Calculated properties

1. Li7NbO6 [R3], +2% biaxial strain in the (10-10) plane: PBEsol lattice parameter c 14.82 Å, ρ 3.002 g/cm^3, average nearest-neighbor distance 1.928 Å, min. O–1NN distance 1.869 Å, longest center-to-vertex distance in the O coordination polyhedron 2.115 Å, lattice strain perpendicular to the (10-10) planes -1.471 %
2. molybdenum iron cobalt boride Mo₄FeCoB₄ [P4/m, No. 83], under biaxial strain of -1% in the (110) plane: PBE lattice parameter c 3.151 Å, ρ 8.742 g/cm^3, average nearest-neighbor distance 2.112 Å, min. Co–1NN distance 2.271 Å, longest center-to-vertex distance in the Co coordination polyhedron 2.299 Å, lattice strain perpendicular to the (110) planes 0.743 %
3. delafossite LuAgO2 [R-3m], +1% uniaxial strain along [11-20]: PBEsol lattice parameter c 18.46 Å, ρ 8.436 g/cm^3, average nearest-neighbor distance 2.086 Å, min. Lu–1NN distance 2.219 Å, longest center-to-vertex distance in the Lu coordination polyhedron 2.227 Å, mean transverse normal strain -0.227 %; vs measured: unstrained LuAgO2 (R-3m): a = 3.409, c = 18.588 Å (powder XRD)
4. ZnGa2 [P4/mmm]: PBE (remark: doubtful) lattice parameter c 6.356 Å
5. AuCdSn2 [P-3m1], +1.5% biaxial strain in the (10-10) plane: PBEsol lattice parameter c 5.693 Å, ρ 9.161 g/cm^3, average nearest-neighbor distance 2.833 Å, min. Sn–1NN distance 2.829 Å, longest center-to-vertex distance in the Sn coordination polyhedron 3.088 Å, lattice strain perpendicular to the (10-10) planes -1.741 %
6. tetragonal NaNbO₃ [P4/mbm, No. 127], under biaxial strain of -0.5% in the (100) plane: PBEsol lattice parameter c 3.933 Å, ρ 4.624 g/cm^3, average nearest-neighbor distance 2.075 Å, min. Nb–1NN distance 1.967 Å, longest center-to-vertex distance in the Nb coordination polyhedron 1.978 Å, lattice strain perpendicular to the (100) planes 0.281 %; vs measured: unstrained NaNbO3 (lueshite, Pbcm): density 4.575 g/cm³ (X-ray density); unstrained NaNbO3 (phase II, tetragonal, P4/mbm): a = 5.564, c = 3.943 Å (873 K)
7. NiFe intermetallic [R-3m, No. 166], +2% strain applied along the [11-20] axis: PBEsol lattice parameter c 12.18 Å, ρ 8.795 g/cm^3, average nearest-neighbor distance 2.462 Å, min. Fe–1NN distance 2.462 Å, longest center-to-vertex distance in the Fe coordination polyhedron 2.518 Å, mean transverse normal strain -0.645 %; vs measured: unstrained NiFe (tetrataenite, P4/mmm): density 8.275 g/cm³ (calculated from cell)
8. BaSrHf2O6 [P4/mmm], -0.8% uniaxial strain along [100]: PBEsol lattice parameter c 8.261 Å, ρ 8.060 g/cm^3, average nearest-neighbor distance 2.220 Å, min. Ba–1NN distance 2.907 Å, longest center-to-vertex distance in the Ba coordination polyhedron 2.959 Å, mean transverse normal strain 0.150 %
9. molybdenum zirconium nitride Mo₄ZrN₅ [Immm, No. 71]: PBE (remark: doubtful) lattice parameter c 16.48 Å
10. strontium magnesium molybdenum oxide Sr₂MgMoO₆ [I4/m, No. 87], -1.2% strain applied along the [100] axis: PBEsol lattice parameter c 7.979 Å, ρ 5.377 g/cm^3, average nearest-neighbor distance 2.055 Å, min. Mo–1NN distance 1.906 Å, longest center-to-vertex distance in the Mo coordination polyhedron 1.922 Å, mean transverse normal strain 0.299 %; vs measured: unstrained Sr2MgMoO6 (I4/m): a = 5.571, c = 7.923 Å (298 K, neutron powder diffraction)
11. Mo2SeTe3 [P-6m2]: rev-vdW-DF2 (remark: doubtful) lattice parameter c 27.82 Å
12. GaScO3 [R-3], -1.5% uniaxial strain along [11-20]: PBEsol lattice parameter c 13.87 Å, ρ 5.098 g/cm^3, average nearest-neighbor distance 1.962 Å, min. Ga–1NN distance 1.935 Å, longest center-to-vertex distance in the Ga coordination polyhedron 2.103 Å, mean transverse normal strain 0.550 %
13. 2H-Ag, under biaxial strain of +1.2% in the (10-10) plane: PBEsol lattice parameter c 4.736 Å, ρ 10.62 g/cm^3, average nearest-neighbor distance 2.851 Å, min. Ag–1NN distance 2.851 Å, longest center-to-vertex distance in the Ag coordination polyhedron 2.905 Å, lattice strain perpendicular to the (10-10) planes -1.336 %; vs measured: unstrained Ag (P63/mmc): a = 2.93, c = 4.79 Å (diffraction); unstrained Ag (phase not stated): density 10.5 g/cm³ (293 K, cubic)
14. TlGaSeTe [R3m, No. 160]: PBE+D3(BJ) (remark: doubtful) lattice parameter c 24.80 Å
15. indium aluminum nitride In₂AlN₃ [P3m1, No. 156], under biaxial strain of +1% in the (10-10) plane: PBEsol lattice parameter c 16.75 Å, ρ 5.930 g/cm^3, average nearest-neighbor distance 2.033 Å, min. N–1NN distance 1.882 Å, longest center-to-vertex distance in the N coordination polyhedron 2.204 Å, lattice strain perpendicular to the (10-10) planes -0.861 %
16. PdSe [P42/m], -2.4% uniaxial strain along [110]: PBEsol lattice parameter c 6.961 Å, ρ 7.942 g/cm^3, average nearest-neighbor distance 2.431 Å, min. Se–1NN distance 2.417 Å, longest center-to-vertex distance in the Se coordination polyhedron 2.452 Å, mean transverse normal strain 0.943 %; vs measured: unstrained PdSe (B34, P42/m): a = 6.73, c = 6.91 Å; unstrained PdSe (P42/m): density 7.8 g/cm³
17. tetragonal BaTiO₃, under biaxial strain of +2.4% in the (100) plane: PBEsol lattice parameter c 4.141 Å, ρ 5.929 g/cm^3, average nearest-neighbor distance 2.078 Å, min. Ba–1NN distance 2.774 Å, longest center-to-vertex distance in the Ba coordination polyhedron 2.999 Å, lattice strain perpendicular to the (100) planes -1.566 %; vs measured: unstrained BaTiO3 (P4mm): density 6.08 g/cm³; unstrained BaTiO3 (tetragonal perovskite, P4mm): a = 3.99, c = 4.04 Å
18. PbGe₂C [P3m1, No. 156]: rev-vdW-DF2 (remark: doubtful) lattice parameter c 8.598 Å
19. molybdenum antimonide MoSb₂ [Pnnm, No. 58], under biaxial strain of +0.8% in the (001) plane: PBEsol (remark: doubtful) lattice parameter c 3.126 Å, longest center-to-vertex distance in the Sb coordination polyhedron 3.126 Å, lattice strain perpendicular to the (001) planes -1.327 %
20. Zr2GeSiO8 [I-4], +0.8% uniaxial strain along [100]: PBE lattice parameter c 10.64 Å, ρ 5.444 g/cm^3, average nearest-neighbor distance 1.803 Å, min. Si–1NN distance 1.675 Å, longest center-to-vertex distance in the Si coordination polyhedron 1.677 Å, mean transverse normal strain -0.262 %
21. Ga₂CS [P3m1, No. 156], under biaxial strain of +2% in the (0001) plane: PBE lattice parameter c 6.185 Å, ρ 4.374 g/cm^3, lattice strain perpendicular to the (0001) planes -0.855 %
22. CdGeN₂ [P3m1, No. 156], under biaxial strain of +3% in the (10-10) plane: PBEsol lattice parameter c 5.949 Å, ρ 6.369 g/cm^3, average nearest-neighbor distance 1.928 Å, min. Cd–1NN distance 2.182 Å, longest center-to-vertex distance in the Cd coordination polyhedron 2.343 Å, lattice strain perpendicular to the (10-10) planes -2.661 %
23. indium yttrium aluminum nitride InY₂AlN₄ [P-4m2, No. 115], -1% strain applied along the [100] axis: PBE lattice parameter c 8.797 Å, ρ 5.122 g/cm^3, average nearest-neighbor distance 2.132 Å, min. Al–1NN distance 1.955 Å, longest center-to-vertex distance in the Al coordination polyhedron 1.970 Å, mean transverse normal strain 0.519 %
24. HP3-SiS₂, -1.5% strain applied along the [100] axis: PBEsol lattice parameter c 8.711 Å, ρ 2.374 g/cm^3, average nearest-neighbor distance 2.140 Å, min. Si–1NN distance 2.140 Å, longest center-to-vertex distance in the Si coordination polyhedron 2.141 Å, mean transverse normal strain 0.274 %; vs measured: unstrained SiS2 (I-42d): a = 5.42, c = 8.718 Å (diffraction); unstrained SiS2 (Ibam): density 2020 kg/m³, or 2.02 g/cm³ (298 K)
25. Co₂AlPb₂ intermetallic [P-3m1, No. 164], under biaxial strain of +2% in the (0001) plane: LDA (remark: doubtful) lattice parameter c 6.356 Å
26. LiGaSe2 [P-6m2]: PBE+D3(BJ) (remark: doubtful) lattice parameter c 16.04 Å, average distance from the Li site to its 4 nearest neighbors 2.592 Å
27. indium gallium aluminum selenide InGaAl₂Se₆ [P-3m1, No. 164], under biaxial strain of +1.5% in the (10-10) plane: PBE+D3(BJ) lattice parameter c 18.61 Å, ρ 4.954 g/cm^3, average nearest-neighbor distance 2.524 Å, min. Al–1NN distance 2.381 Å, longest center-to-vertex distance in the Al coordination polyhedron 2.451 Å, lattice strain perpendicular to the (10-10) planes -1.608 %
28. Si3C [R3m]: PBEsol lattice parameter c 18.06 Å
29. ordered In₀.₁₂₅Al₀.₈₇₅N [P3m1, No. 156], under biaxial strain of +1% in the (10-10) plane: PBEsol lattice parameter c 20.65 Å, ρ 3.856 g/cm^3, average nearest-neighbor distance 1.916 Å, min. In–1NN distance 2.063 Å, longest center-to-vertex distance in the In coordination polyhedron 2.205 Å, lattice strain perpendicular to the (10-10) planes -0.658 %
30. ZrNb5N6 [R32], +3% biaxial strain in the (10-10) plane: r2SCAN lattice parameter c 17.20 Å, ρ 7.817 g/cm^3, average nearest-neighbor distance 2.226 Å, min. Nb–1NN distance 2.207 Å, longest center-to-vertex distance in the Nb coordination polyhedron 2.293 Å, lattice strain perpendicular to the (10-10) planes -1.732 %
31. PtCuOSe [R3m, No. 160], under biaxial strain of -1% in the (10-10) plane: PBEsol lattice parameter c 20.71 Å, ρ 10.50 g/cm^3, average nearest-neighbor distance 2.068 Å, min. Cu–1NN distance 1.986 Å, longest center-to-vertex distance in the Cu coordination polyhedron 1.986 Å, lattice strain perpendicular to the (10-10) planes 2.009 %
32. gold gallium selenide AuGaSe₂ [P3m1, No. 156], at p = 2 GPa: PBE (remark: doubtful) lattice parameter c 6.679 Å